Calculations on a (11-20)-oriented wurtzite BN surface (5.1 Å film) with LDA yield a calculated smallest direct gap of 3.794 eV. Experimentally, BN (hexagonal (h-BN), P63/mmc) has a smallest direct gap of 6.45 eV (film, doped, 300 K, photocurrent excitation spectroscopy).

With r2SCAN, we obtain for SOD-MgO a calculated smallest direct gap of 3.328 eV. When MgO (NaCl type, Fm-3m) is measured, the band gap is 8.0 eV.

With HSE06@PBE, we obtain for the (001) surface of Ag2CO3 (P21/m) (4.9 Å film) a calculated smallest direct gap of 3.303 eV.

With HSE06, we obtain for a (11-20)-oriented LuNi$_3$Sb$_3$Y$_2$ surface (P3m1, #156) (9.0 Å film) a calculated smallest direct gap of 0.478 eV.

Calculations on the (11-20) surface of Cd2AsCl (P3m1) (8.9 Å film) with PBEsol yield a calculated smallest direct gap of 0.696 eV.

Calculations on a (100)-oriented Ag$_2$HgSiTe$_4$ surface (I-42m, #121) (9.4 Å film) with HSEsol yield a calculated smallest direct gap of 1.090 eV.

Calculations on the (100) surface of La2Si3N4O3 (P-421m) (11.7 Å film) with WC yield a calculated smallest direct gap of 1.951 eV.

Calculations on a film, in (001) orientation, of AgCl (about 11 Å thick, with Na for the outermost Ag) with HSE06@PBE yield a calculated smallest direct gap of 4.749 eV.